{"formula": "Pb7SSe3Te3", "sg": "Cm", "case": "applied [100]–[010] shear of +3%", "xc": "r2SCAN", "remark": "doubtful: the cells may differ in a second way, such as a distortion that only some of them made, so their differences needn't come from the stated change", "strain energy per atom [meV/atom]": -1.481, "shear stress τ [GPa]": 0.330}
{"formula": "HfGe2WO8", "sg": "Cmm2", "xc": "PBEsol", "average volume per atom [Å3/atom]": 10.8}
{"formula": "AlIn3N4", "sg": "Imm2", "xc": "r2SCAN", "remark": "doubtful: it includes the strain energy of another functional's geometry", "heat of formation [eV/atom]": -0.03}
{"formula": "InBN2", "sg": "R-3m", "xc": "PET-MAD-S 1.6 (machine-learned potential)", "average volume per atom [Å3/atom]": 9.1}
{"formula": "YTaBr7Cl", "sg": "P1", "xc": "PBE+D3(BJ)", "average volume per atom [Å3/atom]": 32.0}
{"formula": "Ge3S2Se", "sg": "I4/mmm", "xc": "LDA", "heat of formation [eV/atom]": -0.29}
{"formula": "Rb5SeCl3", "sg": "P-62m", "xc": "PBE+D3(BJ)", "remark": "doubtful: it includes the strain energy of another functional's geometry", "heat of formation [eV/atom]": -1.51}
{"formula": "ZrSi2CGe2", "sg": "Imm2", "xc": "SCAN", "remark": "doubtful: it includes the strain energy of another functional's geometry", "heat of formation [eV/atom]": 0.06}
{"formula": "Nb2Si3C3Sn2", "sg": "P3m1", "xc": "LDA", "remark": "doubtful: it includes the strain energy of another functional's geometry", "heat of formation [eV/atom]": 0.43}
{"formula": "BaO (baria)", "sg": "P4/nmm", "xc": "LDA (VWN)", "conduction-band effective mass [m0]": 0.41, "lab value": "BaO (phase not stated): electron mass = 0.86 m_e (500 to 700 K, polaron, Hall mobility)"}
{"formula": "SnHfS4", "sg": "P3m1", "case": "keeping the SnPtS4 lattice", "xc": "optB88-vdW", "calculated smallest direct gap [eV]": 1.525}
{"formula": "Ba2SnPbO6", "sg": "P4/mmm", "case": "at 12 GPa", "xc": "LDA", "calculated E_g [eV]": 0.00}
{"formula": "ScSr2NbO6", "sg": "P4/mmm", "xc": "r2SCAN", "remark": "doubtful", "hole effective mass (harmonic mean over directions) [m0]": 1.467}
{"formula": "SnZnS2", "sg": "P-6m2", "xc": "LDA", "hole effective mass (harmonic mean over directions) [m0]": 1.230}
{"formula": "Sn2Si4C3Ge3", "sg": "P3m1", "case": "pressure: 4 GPa", "xc": "r2SCAN", "calculated E_g [eV]": 0.00}
{"formula": "AgPbAs", "sg": "P42/mmc", "xc": "SevenNet-0 (machine-learned potential)", "average volume per atom [Å3/atom]": 30.0}
{"formula": "AlBN2", "sg": "R3m", "case": "-2% biaxial strain parallel to (0001)", "xc": "GW (G₀W₀@PBE)", "calculated E_g [eV]": 4.43}
{"formula": "L12 LuGa3", "case": "+3% uniaxial strain parallel to [111]", "xc": "BLYP", "average volume per atom [Å3/atom]": 20.4, "lab value": "unstrained LuGa3 (Pm-3m): volume = 18.11 Å³/atom (diffraction)"}
{"formula": "ScVCl6", "sg": "P-31m", "xc": "PBE+D3(BJ)", "average volume per atom [Å3/atom]": 25.1}
{"formula": "WZ aluminium arsenide", "case": "keeping the GaAs lattice", "xc": "PBEsol", "bulk modulus B [GPa]": 76, "lab value": "unstrained AlAs (zincblende, F-43m): bulk modulus = 77 GPa"}
{"formula": "Al3NPAs", "sg": "P3m1", "xc": "PBE", "heat of formation [eV/atom]": -0.49}
{"formula": "MoCo", "sg": "P4/mmm", "xc": "PBEsol", "average Fermi velocity [10⁵ m/s]": 5.438}
{"formula": "tetragonal bismuth(III) oxychloride", "case": "pressure: 6 GPa", "xc": "PBE+D3(BJ)", "remark": "without LO-TO splitting", "highest optical phonon frequency at Γ [cm-1]": 483}
{"formula": "K2TaNbO6", "sg": "R3m", "case": "pressure: 6 GPa", "xc": "GLLB-SC", "remark": "doubtful", "hole effective mass (harmonic mean over directions) [m0]": 1.676}